Computed values

[PBE] half-Heusler TiNiSn in F-43m, +0.75% biaxial strain in the (001) plane: ρ = 7.038 g cm⁻³, average distance from each atom to its closest neighbor = 2.584 Å, shortest Ni nearest-neighbour distance = 2.584 Å, largest Ni–ligand distance in the first coordination shell = 2.584 Å, (001) out-of-plane strain = -0.511 %; vs experiment: unstrained TiNiSn (AgAsMg type, F-43m): density 7.14 g/cm³ (powder, X-ray density)
[PBE] Ca2MgPbGe2 in P-4m2: Voigt–Reuss–Hill shear modulus = 12.35 GPa, Young's modulus (Voigt–Reuss–Hill average) = 33.29 GPa, elastic modulus C11 = 49.77 GPa, elastic modulus C12 = 41.75 GPa, elastic modulus C13 = 18.55 GPa, elastic modulus C33 = 70.87 GPa
[HSE06@PBE] ordered AlSe0.75S0.25 in P3m1: calculated minimum direct band gap = 3.060 eV
[PBE+D3(BJ)] Sn3S5Se in Cm, under +2.25% shear between [100] and [010]: average distance from each atom to its closest neighbor = 2.586 Å, shortest Sn nearest-neighbour distance = 2.564 Å, largest Sn–ligand distance in the first coordination shell = 2.705 Å
[PBEsol] γ-GeTe in Pnma (remark: doubtful: it includes the strain energy of another functional's geometry): ΔE relative to the B1 phase = 3.16 meV atom⁻¹
[LDA] hexagonal close-packed Ru, ε_biax = -2.4% in the (11-20) plane: cell volume per atom = 12.7 Å^3/atom; vs experiment: unstrained Ru (P63/mmc): volume 13.57 Å³/atom (diffraction)
[RPBE] KBiHf2O6 in Pmm2, +3% [010] uniaxial strain (remark: doubtful): direction-averaged hole mass m_h (harmonic mean) = 1.786 mₑ
[PW91] InVO4 in I41/a: cell volume per atom = 11.5 Å^3/atom; vs experiment: InVO4 (Cmcm): volume 13.53 Å³/atom (diffraction)
[HSE06@PBE] YLuSi2O7 in C2, +2.25% [010] uniaxial strain: calculated E_g = 6.68 eV
[PBE] ordered Hf0.5Ti0.5C in R-3m, ε_biax = -1.5% in the (0001) plane: cell volume per atom = 11.2 Å^3/atom
[PBE] Ti8C5 in R-3m, ε_biax = +1% in the (0001) plane: density of electronic states g(E) within roughly 0.4 eV on either side of the Fermi level = 0.495 states/eV per atom
[PBEsol] Sc2InGa3N6 in Pm, ε_biax = +0.75% in the (010) plane: elastic strain energy = 1.549 meV atom⁻¹, half-trace of the in-plane stress tensor (compression negative) = 3.275 GPa
[PBE] LaCrGe3 in P63/mmc: cell volume per atom = 19.2 Å^3/atom; vs experiment: volume 19.20 Å³/atom (295 K, diffraction)
[CHGNet 0.3.0 (machine-learned potential)] ordered Cd0.5Hg0.5Se0.5Te0.5 in R3m, at 3 GPa (remark: doubtful: it relaxed to a cell whose proportions differ from the given one's by over 8%; without LO-TO splitting): highest optical phonon frequency at Γ = 152 cm^-1
[PBEsol] AgIn in P-6m2, ε_biax = +3% in the (0001) plane: density of electronic states g(E) within roughly 0.2 eV on either side of the Fermi level = 0.306 states/eV per atom, average Fermi velocity = 11.35 10⁵ m/s, half-trace of the in-plane stress tensor (compression negative) = 2.348 GPa
[SevenNet-l3i5 (machine-learned potential)] Cr6PSb5 in R32: Voigt–Reuss–Hill shear modulus = 33.80 GPa, Young's modulus (Voigt–Reuss–Hill average) = 87.22 GPa, elastic modulus C11 = 104.8 GPa, elastic modulus C12 = 63.87 GPa, elastic modulus C13 = 43.82 GPa, elastic modulus C33 = 111.9 GPa